Within SevenNet-l3i5 (machine-learned potential), LaScIn6 in P4/mmm (+1.2% (001) biaxial strain) is found to have an atomic volume of 26 Å^3/atom.
Zn4Se3Te in P3m1 was studied in DFT-LDA, where its heat of formation equals -0.6 eV/atom.
CdInAlO4 in R3m was studied in WC (remark: doubtful), where its reciprocal of the direction-averaged inverse hole effective mass equals 2.676 m_e.
TaNbO5 in Pm (+3% (001) biaxial strain) was studied in HSE06@PBE, where its calculated band gap E_g equals 3.3 eV.
Within GW (G0W0@PBEsol), TiO2 (anatase) (+1.2% (001) biaxial strain) is found to have a calculated band gap E_g of 3.5 eV. In experiments on unstrained TiO2 (anatase, I41/amd), the band gap is 3.26 eV.
GeTiO4 in P21 (on the lattice of GeSiO4) was studied in DFT-LDA, where its mean distance to the closest neighbouring atom equals 1.766 Å and its avg. NN distance at the Ti site (4 neighbors) equals 1.800 Å.
W3MoSe8 in Pmm2 was studied in GGA-PBE, where its calculated band gap E_g equals 0.9 eV.
Within SevenNet-l3i5 (machine-learned potential), YSc2N3 in P-3m1 (+0.5% (0001) biaxial strain) is found to have a strain energy of 0.738 meV atom⁻¹ and an avg. in-plane stress (+ = tension) of 1.879 GPa.
KCu4Se3 in P4/mmm was studied in GGA-PBEsol, where its atomic volume equals 19 Å^3/atom.
Within PET-MAD-S 1.6 (machine-learned potential), TiTaNb2N4 in P3m1 is found to have an arithmetic mean of the Voigt and Reuss shear moduli of 190.6 GPa, a modulus of elasticity (Hill average) of 455.4 GPa, an elastic stiffness constant C11 of 513.6 GPa, an elastic stiffness constant C12 of 159.1 GPa, an elastic stiffness constant C13 of 75.15 GPa and an elastic stiffness constant C33 of 590.4 GPa.
Within PBEsol+D3, In6AlAs7 in R3m is found to have a heat of formation of -0.2 eV/atom.
Within GGA-PBEsol, KTi2CP in P4mm (-1.5% (110) biaxial strain) is found to have a cell parameter a of 4.011 Å, a c lattice constant of 6.513 Å, a ρ_calc of 2.819 g/cc, a mean distance to the closest neighbouring atom of 2.293 Å, a smallest first-neighbour distance of carbon of 2.072 Å and a largest C–ligand distance in the first coordination shell of 2.072 Å.
GeSiO4 in Cmmm (at 6 gigapascals) was studied in SCAN, where its electron band mass equals 0.35 m_e.
IrCoAl2 in P4/mmm (+2.4% uniaxial deformation along [001]) was studied in GGA-PBEsol, where its density of states within about 0.2 eV of the Fermi energy equals 0.371 states/eV per atom, its Fermi-surface average of v_F equals 3.529 10⁵ m/s, its spin polarisation near the Fermi level equals 22.85 %, its max. atomic spin moment m_s equals 0.204 μ_B, its strain energy equals 5.828 meV atom⁻¹ and its axial stress under uniaxial loading (tensile positive) equals 5.702 GPa.
rock-salt KCl in Fm-3m was studied in r²SCAN, where its atomic volume equals 31 Å^3/atom. When it is measured, the volume is 31.15 Å³/atom (diffraction).
Within GW (G0W0@PBE), 1T-HfSe2 in P-3m1 is found to have a calculated band gap E_g of 1.0 eV. When HfSe2 (P-3m1) is measured, the band gap is 1.13 eV (n-type).
Within RPBE, Mn3SnN in R-3m (remark: doubtful: it includes the strain energy of another functional's geometry) is found to have a heat of formation of -0.2 eV/atom.
Within MACE-MPA-0 (machine-learned potential), CaMnSbBr in Pmm2 (remark: not the ground state) is found to have an atomic volume of 30 Å^3/atom.
Within GGA-PBEsol, Fe2Co7Ni in P3m1 is found to have a magnetic moment per atom of 1.7 Bohr magnetons per atom.
3R-AgInO2 was studied in PET-OMat-S (machine-learned potential), where its atomic volume equals 15 Å^3/atom. In the lab, it shows a volume of 14.63 Å³/atom (diffraction).
Within r²SCAN+D3(BJ), SnC in P63/mmc is found to have a calculated smallest direct gap of 1.305 eV.
Within r²SCAN, GeSb2Se4 in I-4m2 is found to have a heat of formation of -0.1 eV/atom.
NbVZn6 in P4/mmm (+1.5% (001) biaxial strain) was studied in SevenNet-0 (machine-learned potential), where its strain energy equals 2.322 meV atom⁻¹ and its avg. in-plane stress (+ = tension) equals 1.610 GPa.
Within rev-vdW-DF2, B2CO in P3m1 is found to have a calculated band gap E_g of 1.4 eV.